With r2SCAN, we obtain for monoclinic Ca<sub>3</sub>Hf<sub>2</sub>SnN<sub>6</sub> in C2/m, #12 an atomic volume of 13 Å^3/atom. With GFN1-xTB (tight binding), we obtain for orthorhombic Zr<sub>2</sub>SeS in Imma, #74 (remark: doubtful: it relaxed to a cell whose proportions differ from the given one's by over 8%) an electronic density of states near the Fermi level (within about 0.4 eV) of 3.508 states/eV per atom. With HSE06, we obtain for a N<sub>C</sub><sup>0</sup> center (next to 1 H) in a sheet of CuC<sub>3</sub>NH<sub>4</sub>I (40-site supercell) (remark: doubtful) an ionisation energy of 5.0 eV. Calculations on a Sb<sub>Se</sub> center in monoclinic NaAlSe<sub>2</sub> in C2/c, #15 (1 of 16 replaced) with PBEsol+SOC yield a net spin magnetic moment per cell of 0.970 Bohr magnetons, a largest on-site spin moment of 0.254 Bohr magnetons and a maximum on-site orbital magnetic moment (absolute value) of 0.051 Bohr magnetons. Calculations on the (110) surface of BaLa2Zn3 in P4/mmm (5.3 Å film) with HSE06 yield a theoretical band gap of 0.0 eV. Calculations on the (11-20) facet of trigonal Cs<sub>2</sub>NaMnH<sub>6</sub> in P-3m1, #164 (film 9.3 angstroms in thickness) with LDA+SOC yield a net spin moment of 0.2 μ_B/atom. Calculations on monoclinic gallium tantalate in C2/m, #12 with HSE06 yield a minimum atomic pair distance r<sub>min</sub> of 1.788 Å. With HSE06, we obtain for the (10-11) facet of rhombohedral Mg<sub>4</sub>YCu<sub>2</sub> in R-3m, #166 (film 12.2 angstroms in thickness) (remark: doubtful: it includes the strain energy of another functional's geometry) an E<sub>surf</sub> of 1.0 J/m². With r2SCAN+SOC, we obtain for a V<sub>Pd</sub><sup>0</sup> center (site 3 of 4) in triclinic Pt<sub>2</sub>Pd<sub>8</sub>Bi in P-1, #2 (33-site supercell) an electronic density of states near the Fermi level (within about 0.4 eV) of 1.092 states/eV per atom. With HSE03, we obtain for a Pd<sub>Fe</sub> center (12-fold site) in epsilon-Fe<sub>5</sub>Al<sub>8</sub> (1 of 10 replaced) an electronic density of states near the Fermi level (within about 0.4 eV) of 0.351 states/eV per atom, a spin polarization near E<sub>F</sub> of -19.27 %, a net spin magnetic moment per cell of 20.5 Bohr magnetons and a largest on-site spin moment of 2.949 Bohr magnetons. With r2SCAN+D3(BJ), we obtain for monoclinic TaCl<sub>3</sub>Br in C2/m, #12 an incompressibility of 18 GPa. As measured, Ba2La2CoTe2O12 (R-3) has a = 5.693 Å (295 K, powder X-ray diffraction). With HSE06, we obtain for rhombohedral Ba<sub>2</sub>La<sub>2</sub>CoTe<sub>2</sub>O<sub>12</sub> in R-3, #148 a cell length a of 5.712 Å, a lattice parameter c of 27.76 Å, a theoretical density of 6.724 g/cc, a mean nearest-neighbour distance of 2.069 Å and a mean interatomic distance between barium and its 6 nearest neighbouring atoms of 2.750 Å. Calculations on monoclinic Y<sub>2</sub>Ta<sub>2</sub>C<sub>3</sub> in C2/m, #12 with r2SCAN yield an atomic volume of 16 Å^3/atom. With r2SCAN, we obtain for rhombohedral SnSi<sub>4</sub>Ge<sub>5</sub> in R3m, #160 an electronic density of states near the Fermi level (within about 0.4 eV) of 0.056 states/eV per atom. With r2SCAN, we obtain for a Ni<sub>Hf</sub><sup>0</sup> center (14-fold site) in trigonal Hf<sub>6</sub>NiTe<sub>2</sub> in P31m, #157 (27-site supercell) a largest displacement of a host atom of 0.095 Å. Calculations on the (110) surface of NbIr4Al5 in P4/mmm (8.4 Å film) with PBEsol yield an E<sub>vac</sub> − E<sub>F</sub> of 4.9 eV. With r2SCAN, we obtain for a (110) slab of RbScO<sub>2</sub> (~10 Å thick, indexed on the ordered crystal's axes) a conduction band minimum below the vacuum level of 1.2 eV. With SevenNet-l3i5 (machine-learned potential), we obtain for the (100) facet of tetragonal La<sub>4</sub>HfAs<sub>5</sub> in I4, #79 (film 4.7 angstroms in thickness) an E<sub>surf</sub> of 0.9 J/m². Calculations on a neutral P vacancy in CaPtP in P-3m1 (54-atom cell) with TM yield an electronic density of states near the Fermi level (within about 0.4 eV) of 0.515 states/eV per atom. With r2SCAN, we obtain for a neutral N vacancy (site 1 of 4) in Ga3AlN4 in Fmm2 (32-atom cell, from the pure elements) an E<sub>form</sub> of 4.6 eV. With HSE06, we obtain for Lu substituting for Sr in SrCa3O4 in Pm-3m (1 in 4) (remark: doubtful) a net spin magnetic moment per cell of 0.000 Bohr magnetons and a largest on-site spin moment of 0.000 Bohr magnetons. With LAK, we obtain for the (010) surface of In3AlN3P in Cm (10.7 Å film) a conduction band minimum below the vacuum level of 4.0 eV. Calculations on monoclinic TaCo<sub>2</sub>Al<sub>5</sub> in P2/m, #10 with HISS yield a theoretical band gap of 0.0 eV. Calculations on orthorhombic MnCo<sub>3</sub>Pt<sub>7</sub>Ni<sub>5</sub> in Imm2, #44 with r2SCAN yield an electronic density of states near the Fermi level (within about 0.4 eV) of 0.816 states/eV per atom, a spin polarization near E<sub>F</sub> of -54.48 % and a largest on-site spin moment of 3.850 Bohr magnetons. Calculations on cubic LiAg<sub>3</sub>ZrSe<sub>4</sub> in P-43m, #215 with LAK (remark: doubtful: it includes the strain energy of another functional's geometry) yield a heat of formation of -0.8 eV per atom. With AM05, we obtain for a neutral Mn-on-Ga antisite in MoMnGaN in P-3m1 (32-atom cell, from the pure elements) (remark: doubtful: it includes the strain energy of another functional's geometry) an E<sub>form</sub> of 0.9 eV. Calculations on Fe2PdB2 in P4/mbm with rMS-RPBEl yield a net spin moment of 0.9 μ_B/atom. With rev-vdW-DF2, we obtain for the (010) facet of orthorhombic Cd<sub>2</sub>HgS<sub>2</sub>Se in Imm2, #44 (film 4.2 angstroms in thickness) a theoretical band gap of 1.5 eV. With HSE06, we obtain for the (110) facet of tetragonal Pb<sub>4</sub>SnTe<sub>5</sub> in I4/mmm, #139 (film 9.6 angstroms in thickness) an ionisation energy of 4.6 eV. Calculations on an Ag<sub>Au</sub> center (site 2 of 3) in tetragonal Sr<sub>2</sub>Au<sub>4</sub>ZnAl<sub>3</sub> in P-4m2, #115 (doped with 25% silver) with PBEsol yield an electronic density of states near the Fermi level (within about 0.4 eV) of 0.506 states/eV per atom. With HSE06, we obtain for the (110) facet of B19 TiPt in Pmma, #51 (film 4.7 angstroms in thickness) (remark: doubtful: it includes the strain energy of another functional's geometry) an E<sub>surf</sub> of 1.6 J/m². With r2SCAN, we obtain for Mn substituting for Fe in FePd5Au2 in I4/mmm (1 in 4) an electronic density of states near the Fermi level (within about 0.4 eV) of 0.827 states/eV per atom, a spin polarization near E<sub>F</sub> of 8.44 %, a net spin magnetic moment per cell of 0.315 Bohr magnetons and a largest on-site spin moment of 4.413 Bohr magnetons.